Computed values

formula, symmetry, case, functional, remark, result, experiment
Au8Ag3, C2/m, "biaxial ε_∥ = +1.5%, (001) plane", hybrid DFT (HSE06), "doubtful: the k-mesh, or the interpolation on it, may be too coarse", density of states within about 0.4 eV of the Fermi energy 0.222 states/eV per atom, -
ordered Ag4Al1.5Ga1.5, Pm, "Pm configuration, 42% heteroatomic pairs", hybrid DFT (HSE06), doubtful: it includes the strain energy of another functional's geometry, energy relative to the Pm ordering with 67% unlike pairs -3.242 meV per atom, -
NbMoW5, Cm, "biaxial ε_∥ = +1.5%, (001) plane", DFT (r2SCAN), -, volume 16.4 Å3/atom, -
C4H6O2S2, P-1, -, r2SCAN+rVV10, -, volume 10.4 Å3/atom, "volume = 10.92 Å³/atom (153 K, diffraction)"
PbHgTe2, C2/m, C2/m order, hybrid DFT (HSE06), -, computed energy band gap 0.00 eV, -
Bi4As2Te3, P-3m1, -, rVV10, doubtful: the gap is so narrow that the bands may be crossed or inverted, computed minimum vertical band gap 0.050 eV, -
La2InGaC2O2, P3m1, -, DFT (r2SCAN), -, bulk modulus K 125 GPa, -
Ga2AlAs3, Cmc2_1, -, DFT (r2SCAN), -, direction-averaged hole mass m_h (harmonic mean) 0.205 m₀, -
ZnPd3, P6_3/mmc, -, DFT (LDA), -, density of states within about 0.2 eV of the Fermi energy 1.097 states/eV per atom, -
MnPd5Sb, P4/mmm, -, DFT (PBEsol), -, C44 86.31 GPa; polycrystalline Poisson's ratio ν (Hill average) 0.332; polycrystalline longitudinal sound velocity 4.846 km s⁻¹; S-wave velocity of the polycrystalline material 2.431 km s⁻¹; Debye temperature from elastic constants 320.9 K, -
BaZnBi2, I4/mmm, -, DFT (LDA), doubtful: it includes the strain energy of another functional's geometry, E_f -0.49 eV atom⁻¹, -
CrB3, R-3m, fixed MoB3 cell, DFT (r2SCAN), "doubtful: the average over energy may be far from the value at the Fermi level itself, and can even change the other way", density of states within about 0.2 eV of the Fermi energy 0.435 states/eV per atom, -
MnB2, P6/mmm, -, mTASK, -, magnetic moment 0.00 Bohr magnetons per atom, "saturation moment per atom = 0.0833 μB (AlB2 type, bulk magnetic measurements)"
AgAlPbSe4, I-4, -, HSE03, -, computed energy band gap 1.16 eV, -
ScAuPd, P4/mmm, -, PET-OMAD-S (machine-learned potential), -, bulk modulus K 131 GPa, -
PdCu3Au, Cm, at 12 GPa, DFT (PBEsol), -, density of states within about 0.2 eV of the Fermi energy 0.313 states/eV per atom, -
Tl2NbO3F, I4mm, -, hybrid DFT (HSE06), "doubtful: the k-points may have missed a band edge, or a crossing of bands", computed energy band gap 2.92 eV, -
BaPdSiGe2, I4mm, "+2.25% (001) biaxial strain, out-of-plane dimension fixed", WC, -, density of states within about 0.2 eV of the Fermi energy 0.398 states/eV per atom, -
PbGe6Se3Te4, R3m, -, optB88-vdW, -, direction-averaged hole mass m_h (harmonic mean) 0.487 m₀, -
Ti2S2TeSe, Pmc21, -, r2SCAN+D3(BJ), -, computed energy band gap 0.00 eV, -
FeCo4Pd, P6/mmm, -, PET-OMat-S (machine-learned potential), -, wavenumber of the lowest-lying optical phonon at the Brillouin zone centre (negative if imaginary) 86.20 cm-1, -
BaPdAgBiSb, Pma2, P = 1.5 GPa, DFT (r2SCAN), -, computed energy band gap 0.00 eV, -
MoPt2, Immm, P = 12 GPa, MEAM (force field), -, volume 14.3 Å3/atom, MoPt2 (Immm) at ambient pressure: volume = 14.77 Å³/atom (diffraction)
SrPbMgH6, P3m1, sheared by +1.2% between the [0001] and [1-100] axes, hybrid DFT (HSE06), -, computed minimum vertical band gap 2.998 eV; median energy of optical transitions 5.385 eV; E(ε) − E(0) 0.127 meV per atom; τ 0.267 GPa, -